Computed values

r²SCAN predicts that Pd<sub>3</sub>Pt (I4/mmm, no. 139) has a mean Bader basin volume (Pd) of 14.4 Å³ and a mean Bader basin volume (Pt) of 16.9 Å³.
r²SCAN+rVV10 gives Br2Te2U (C2/m) a net magnetic moment of 0.00 μB per atom.
r²SCAN+U predicts that Ba<sub>3</sub>Fe<sub>2</sub>ScO<sub>9</sub> (P-3m1, no. 164) has a theoretical band gap of 0.00 eV.
r²SCAN predicts that Zr<sub>3</sub>RhIrAuZn<sub>3</sub> (P-6, no. 174) has a states at Fermi level with spin-orbit coupling of 0.57 per eV per atom.
r²SCAN + spin-orbit coupling predicts that Ca<sub>3</sub>ReH<sub>7</sub> (P6<sub>3</sub>/mmc, no. 194) has a r2SCAN gap with the coupling of 1.47 eV.
r²SCAN predicts that Tm5Ru2 (C2/c) has a shear modulus of 30.1 GPa, a Young's modulus of 79.1 GPa, a Poisson ratio of 0.31, a density of 10.2 g/cm³, a hydrostatic bulk modulus of 69.7 GPa and a universal anisotropy index of 0.44.
r²SCAN gives SrCaCuGe<sub>2</sub>Si (Fmmm, no. 69) a plasma frequency of 1.80 eV, a rms Fermi velocity of 4.47 ×10⁵ m/s, a resistivity times mean free path of 69.9 ×10⁻¹⁶ Ω m², a lowest plasma frequency of 1.40 eV, a highest plasma frequency of 2.11 eV and a resistivity times mean free path along best axis of 52.4 ×10⁻¹⁶ Ω m².
r²SCAN gives Sc<sub>2</sub>Zn<sub>16</sub>Ga (R3m, no. 160) a formation energy of -0.21 eV per atom.
r²SCAN gives LaRu<sub>2</sub>C<sub>2</sub> (Fddd, no. 70) a reflectance (450 nm) of 46 %, a reflectance (550 nm) of 52 %, a reflectance (633 nm) of 49 % and a reflectance (650 nm) of 49 %.
r²SCAN+U gives FeCr3(PO4)6 (P1) a formation energy of -2.10 eV per atom.
r²SCAN predicts that Ag<sub>3</sub>Ga<sub>8</sub>Al<sub>2</sub> (C2/m, no. 12) has a states at the Fermi level of 0.32 per eV per atom.
r²SCAN+U gives NiVO4 (Imma) a formation energy of -1.69 eV per atom.
r²SCAN+rVV10 gives TlAuI<sub>2</sub>Br<sub>6</sub> (P-1, no. 2) a nearest neighbours (Au–Br) of 2.45 Å, a nearest neighbours (I–Br) of 2.62 Å and a nearest neighbours (Tl–Br) of 3.33 Å.
Experimentally, Yb (Fm-3m) has a longitudinal speed of sound of 1.8 km/s, a transverse speed of sound of 1.12 km/s and a Debye temperature of 118 K. r²SCAN predicts that ytterbium (Im-3m, no. 229) (remark: metallic, and in good metals electrons carry most of the heat) has a bulk over shear modulus of 1.31, a longitudinal sound speed of 2.27 km/s, a transverse sound speed of 1.40 km/s, a mean sound speed of 1.54 km/s, a Debye temperature of 142 K and a minimum lattice thermal conductivity of 0.27 W/(m K).
r²SCAN gives Ba2CuO2F2 (I4/mmm) a formation energy of -2.78 eV per atom.
HSE06 gives RaPbSe2 (Pmm2) a theoretical least direct gap of 1.63 eV, a theoretical band gap with spin-orbit coupling of 0.92 eV and a theoretical least direct gap with spin-orbit coupling of 0.92 eV.